Crystal  Symmetry  System  Theory  Result  experimental value
Al2 Cr1 Te4  #87  -  DFT (r2SCAN)  magnetization M 0.6 μB/atom  -
Bi1 Br1 H2 K6  #225  -  r2SCAN+rVV10  mass density 2.86 g/cc; E_coh per atom 2.13 eV per atom  -
O4 Si1 Yb2  #70  -  DFT (r2SCAN)  K_0 115 GPa  -
H4 I5 N1 Sn1  #111  -  DFT (r2SCAN)  formation energy per atom -0.4 eV per atom  -
Sc3Ni7Si5  Fmm2  -  DFT (r2SCAN)  K_0 157 GPa  -
CeEuPt2  Fm-3m  -  DFT (PBE)  atomic volume 23 Å^3/atom  -
C2 La1 W2  #139  -  DFT (r2SCAN)  magnetization M 0.0 μB/atom  -
V2SI2  Fddd  -  DFT (r2SCAN)  magnetization M 0.0 μB/atom  -
Os3 Pd4 Re5  #156  NM calculation  DFT (r2SCAN)  formation energy per atom 0.0 eV per atom  -
Ac3 Fe4 La1 O12  #229  -  r2SCAN+U  formation energy per atom -2.8 eV per atom  -
B4 Co1 Zr1  #65  -  DFT (r2SCAN)  modulus of rigidity (G) 184 GPa; elastic modulus (E) 443 GPa  -
BaPbF6  R-3m  -  r2SCAN0  formation energy per atom -3.0 eV per atom  -
Cs4 Na2 Pb7 Tl2  #5  -  DFT (r2SCAN)  mass density 5.71 g/cc; E_coh per atom 2.21 eV per atom  -
B2 Er1 Ni2  #15  -  DFT (PBE)  atomic volume 12 Å^3/atom  -
Pb1 Th1  #225  -  linear response in PBEsol  λ_ep 0.10  -
F6 Mn1 Os1  #148  -  r2SCAN+U  formation energy per atom -2.3 eV per atom  -
Cs3 Cu1 O3  #12  -  r2SCAN+rVV10  formation energy per atom -1.2 eV per atom  -
Co1 Cs3 O4  #121  -  r2SCAN+U  atomic volume 23 Å^3/atom  -
Cl6 Cs2 Ni1 V1  #139  -  DFT (PBE)  atomic volume 26 Å^3/atom  -
Er1 Mo2 O7  #139  -  DFT (r2SCAN)  mass density 6.46 g/cc; formation energy with respect to competing phases 177 meV/atom; electronic DOS g(E_F) 0.11 per eV per atom  -
Ac1 Cs2 Se2  #166  compare: mixture  BEEF-vdW  BEEF-vdW formation energy -1.448 eV per atom; BEEF-vdW ensemble standard deviation of the formation energy 0.123 eV per atom; ensemble spread of the energy of decomposition into competing phases 16 meV/atom; fraction of ensemble samples in which its formation from the competing phases is energetically favourable 1 %  -
MgAl2O3(TeO3)  R-3  -  r2SCAN+rVV10  modulus of rigidity (G) 42 GPa; elastic modulus (E) 106 GPa  -
Cd2 In1 Li1 S4  #8  -  hybrid DFT (HSE06)  formation energy per atom -0.9 eV per atom  -
Bi1 Ca1 Li2  #225  -  DFT (r2SCAN)  formation energy per atom -0.5 eV per atom  -
half-Heusler TaIrGe  -  -  DFT (r2SCAN)  formation energy per atom -0.7 eV per atom  -
Ag2 K1 S4 Sb1  #121  -  DFT (r2SCAN)  mass density 4.13 g/cc; formation energy with respect to competing phases -1 meV/atom; E_coh per atom 3.11 eV per atom  -
B1 Re4  #194  NM calculation  DFT (r2SCAN)  mass density 19.12 g/cc; E_coh per atom 7.21 eV per atom; electronic DOS g(E_F) 0.61 per eV per atom  -
LiCaNiO6H5  P1  -  a learned potential, which relaxed it where DFT didn't  equilibrium volume predicted by a machine-learned interatomic potential 7.95 Å^3/atom; ML-potential formation energy at its own relaxed geometry -1.471 eV per atom; energy above the hull after geometry optimization with a machine-learning force field alone 99 meV/atom  -
Rh3 S2 Tl2  #166  -  DFT (r2SCAN)  magnetization M 0.0 μB/atom  -
Cs1 Hf2 Lu1 O6  #164  -  DD-r2SCANH with spin-orbit coupling  theoretical band gap E_g 5.1 eV  -
Cu1 Mn1 Sb1  #129  -  DFT (PBE)  highest magnetic moment on any atom 2.31 Bohr magnetons; magnetisation μ_0M 0.00 T; magnitude of the spin polarisation P at the Fermi energy 0.0 %; FM stabilisation energy against the most favourable competing order -13 meV per magnetic atom  Cu1 Mn1 Sb1 (F-43m): ordered moment 3.4 μB (for Mn, 10 K, time-of-flight neutron powder diffraction refinement)
Al1 K1 S2  #140  -  r2SCAN+rVV10  magnetization M 0.0 μB/atom  -